HISS run on Mn4Pt2CuAg (space group C222), +3% biaxial strain in the (001) plane, other dimensions held (remark: doubtful: the result may have an error that comes from the set-up or the analysis) finished: magnetization M = 0.0 Bohr magnetons per atom
WC run on Cr₂Al (space group P3̄m1, #164), spins up-up-down finished: magnetization M = 0.0 Bohr magnetons per atom
HSE03 run on ZrNi₄Sb (space group F4̄3m, #216), -1.2% biaxial strain in the (001) plane finished: magnetization M = 0.2 Bohr magnetons per atom
r2SCAN run on Fe₆Cu₃PdRu₂ (space group P4/mmm, #123), on the lattice of Fe6Cu3PdNi2 finished: magnetization M = 1.3 Bohr magnetons per atom
WC run on Sr₂TiRuO₆ (space group Fm3̄m, #225) (remark: doubtful: the run may have ended in a false, metastable or unconverged electronic or spin state) finished: magnetization M = 0.0 Bohr magnetons per atom
HSE06 run on double perovskite LiLa₂RuO₆, +2.4% biaxial strain in the (001) plane, other dimensions held finished: magnetization M = 0.3 Bohr magnetons per atom
LDA run on NiCo₂Sn₂ (space group Pmma, #51), on the lattice of NiCo2Ge2 finished: magnetization M = 0.0 Bohr magnetons per atom
LDA run on CrSBr (space group C2/m, #12) finished: magnetization M = 1.0 Bohr magnetons per atom; vs measured: CrSBr (orthorhombic layered van der Waals, Pmmn): saturation moment per atom 0.9167 μB (single crystal, in a saturating field, magnetization)
PBEsol run on Mn5Co6Si (space group Immm), +4.5% biaxial strain in the (001) plane, other dimensions held finished: magnetization M = 1.8 Bohr magnetons per atom
LDA run on hcp Ni finished: magnetization M = 0.6 Bohr magnetons per atom; vs measured: Ni (Fm-3m): saturation moment per atom 0.6 μB (bulk value)
r2SCAN run on Mo3Pt3Co2 (space group Pmm2), +1.5% shear strain between [001] and [100] finished: magnetization M = 0.4 Bohr magnetons per atom
r2SCAN run on CrAsSiO (space group Pmmn, #59), spins up-up-down-down finished: magnetization M = 0.0 Bohr magnetons per atom
LDA run on CuCoSe₂ (space group P4̄m2, #115), on the lattice of MnCoSe2 finished: magnetization M = 0.6 Bohr magnetons per atom
r2SCAN run on FePt₆Cu (space group I4/mmm, #139) finished: magnetization M = 0.0 Bohr magnetons per atom; vs measured: FePt6Cu (alloy, Pm-3m): saturation moment per atom 0.5125 μB (5 K, SQUID magnetization at 5 T)
PBEsol run on FeNi₄Zn₃ (space group P4/mmm, #123), -1% biaxial strain in the (001) plane finished: magnetization M = 0.4 Bohr magnetons per atom
PBEsol+SOC run on C8H28F10N4O2Ti2 (space group P21/c) (remark: not the ground state; doubtful) finished: magnetization M = 0.0 Bohr magnetons per atom
PBEsol run on SrFe2Se4 (space group I4/m) finished: magnetization M = 0.1 Bohr magnetons per atom
r2SCAN run on UPO (space group P4/nmm, #129) finished: magnetization M = 0.9 Bohr magnetons per atom
PBEsol run on MnIrPt₆ (space group I4/mmm, #139) finished: magnetization M = 0.0 Bohr magnetons per atom
r2SCAN run on Mn₂IrCo₂PtAl₂ (space group P4̄m2, #115) finished: magnetization M = 1.2 Bohr magnetons per atom
MS2 run on Ti₂Co₆B (space group Fm3̄m, #225) finished: magnetization M = 0.3 Bohr magnetons per atom
vdW-DF2 run on Co₂RuNiCu₃ (space group Fmm2, #42), I4mm order with 0% unlike pairs finished: magnetization M = 0.4 Bohr magnetons per atom
PBEsol run on TiTe₃ (space group P4/mmm, #123), +2% biaxial strain in the (110) plane, other dimensions held finished: magnetization M = 0.5 Bohr magnetons per atom
SCAN+rVV10 run on HfCo₂Ga (space group Pm3̄m, #221) finished: magnetization M = 0.4 Bohr magnetons per atom; vs measured: HfCo2Ga (Fm-3m): saturation moment per atom 0.135 μB (at 4.2 or 5 K)
r2SCAN run on ScMnPt₂ (space group P4/mmm, #123), -2.4% biaxial strain in the (001) plane finished: magnetization M = 1.0 Bohr magnetons per atom
r2SCAN run on BaIrSiO₆ (space group P312, #149), on the lattice of BaIrGeO6 finished: magnetization M = 0.3 Bohr magnetons per atom
HSE06 run on RuNb₃CrN₅ (space group Imm2, #44) finished: magnetization M = 0.3 Bohr magnetons per atom
PBEsol run on NbMnCoPt (space group Pmmm) finished: magnetization M = 0.4 Bohr magnetons per atom
HSE06 run on Gd₃S₂F₄ (space group I4/mmm, #139) finished: magnetization M = 2.3 Bohr magnetons per atom
PBEsol run on Mn₇Fe₂O₆ (space group C2/m, #12), on the lattice of Mn7Ga2O6 finished: magnetization M = 1.5 Bohr magnetons per atom
BLYP run on Rb2MnBr4 (space group Fmmm) finished: magnetization M = 0.0 Bohr magnetons per atom
HSE06 run on Nb₂RuIrO₈ (space group Imm2, #44), +1.5% biaxial strain in the (001) plane, other dimensions held finished: magnetization M = 0.1 Bohr magnetons per atom